DFT results

[HSE06@PBE] Cd4SeTe3 [Pm]: calculated band gap = 1.21 eV
[PBEsol] zirconium(III) nitride [P6₃/mmc], ε_biax = -4.5% in the (0001) plane: mean atomic volume = 11.1 Å³/atom [experiment: unstrained ZrN (Fm-3m): volume 11.99 Å³/atom (diffraction)]
[PBEsol] orthorhombic platinum monosilicide, at 12 gigapascals: mean atomic volume = 14.1 Å³/atom [experiment: PtSi (Pnma) at ambient pressure: volume 14.79 Å³/atom (diffraction)]
[HSE03] molybdenum(IV) selenide, two-dimensional (2D) nanosheet, -0.5% uniaxial strain along the shortest lattice vector: E_vac − E_VBM = 5.62 eV
[AM05] cubic yttrium(III) hydride, under biaxial strain of +2.4% in the (001) plane, other dimensions fixed: E(ε) − E(0) = 5.458 meV per atom, average in-plane stress (tensile positive) = 4.265 GPa
[rVV10] Ge₂SbScSe₅ [P3m1]: density = 5.166 g/cm³, mean nearest-neighbour distance = 2.780 Å, unit cell dimension a = 4.028 Å, unit cell dimension c = 16.17 Å, d_avg (Se site to first-shell neighbours) = 2.837 Å
[GFN1-xTB (tight binding)] ordered Ge₀.₃₇₅Si₀.₆₂₅ [Cm]: calculated band gap = 0.19 eV
[PBE] V8CN [P4/mmm]: density of electronic states g(E) within roughly 0.2 eV on either side of the Fermi level = 1.298 states/eV per atom
[PBE+rVV10L] InGa3Te4 [P3m1] (remark: doubtful: the gap is so narrow that the bands may be inverted): m_h* (harmonic average over directions) = 0.104 m0
[PBEsol] Ge₂PbSi [Cm], P1-ordered, unlike-pair fraction 50% (remark: doubtful: it includes the strain energy of another functional's geometry): energy relative to the Cm ordering = 44.52 meV per atom
[LDA] zinc-blende indium monoantimonide (remark: doubtful): G_VRH = 21.19 GPa, Young's modulus (Voigt–Reuss–Hill average) = 55.12 GPa, elastic modulus C11 = 65.36 GPa, elastic modulus C12 = 36.45 GPa, elastic modulus C44 = 27.38 GPa, Poisson's ratio (Voigt–Reuss–Hill average) = 0.301 [experiment: shear modulus 23 GPa (isotropic average), Young's modulus 61.9 GPa (zincblende, isotropic polycrystal average), C11 67 GPa (single crystal, 298 K), C12 36.7 GPa (single crystal, 298 K, adiabatic), C44 30.2 GPa (ZnS type, single crystal, adiabatic), Poisson's ratio 0.298 (isotropic average of measured elastic constants)]
[SevenNet-l3i5 (machine-learned potential)] rock-salt InAs [Fm-3m], -0.8% biaxial strain in the (111) plane (remark: without LO-TO splitting): highest optical phonon frequency at Γ = 60 cm^-1 [experiment: unstrained InAs (F-43m): highest zone-centre phonon 214.8 cm⁻¹]
[GW (G₀W₀@PBE)] zinc-blende SiGe [F-43m]: calculated E_g^dir = 2.234 eV
[PBEsol] ordered Sn₁.₅Si₁.₅P₄ [P6̄], at 0.5 gigapascals: mean atomic volume = 24.4 Å³/atom
[MACE-MPA-0+D3(BJ) (machine-learned potential)] MgGeN2 [P3m1], -0.75% biaxial strain in the (0001) plane: mean atomic volume = 12.0 Å³/atom
[PET-OMAD-S (machine-learned potential)] TiTaC2 [C2/m], +2.25% uniaxial strain along [001], other dimensions held: E(ε) − E(0) = 7.360 meV per atom, uniaxial stress (+ tensile, − compressive) = 9.978 GPa
[PBE+D3] β-lithium orthophosphate, ε_biax = +1.5% in the (100) plane: calculated E_g^dir = 5.881 eV [experiment: unstrained Li3PO4 (γ, Pnma): band gap 8.0 eV (single crystal)]
[PBE+D3(BJ)] ordered W₀.₅Mo₀.₅S₂ [P6̄m2], ε_biax = +4.5% in the (0001) plane: calculated band gap = 0.20 eV [experiment: unstrained W0.5Mo0.5S2 (alloy, P63/mmc): band gap 1.4 eV (photoluminescence at ambient conditions)]
[PET-OMAD-S (machine-learned potential)] trisodium thioantimonite [R3c]: K_0 = 26 GPa
[revPBE+D3(BJ)] Li3SeS2 [P4/mmm], at 20 GPa: density of electronic states g(E) within roughly 0.2 eV on either side of the Fermi level = 0.232 states/eV per atom
[r2SCAN] LiMoSe₂ [R3̄m]: enthalpy of formation = -0.65 eV/atom
[PBEsol] BiInN₈Sc₆ [C2/m]: enthalpy of formation = -1.37 eV/atom
[PBE] Zn3Ga2O6 [R3m], +1% biaxial strain in the (0001) plane: strain along the (0001) plane normal = -0.759 %
[RPBE] barium silicide [P6/mmm], at 1 gigapascals: min. optical phonon freq. at Γ (imag. as negative) = -27.52 cm^-1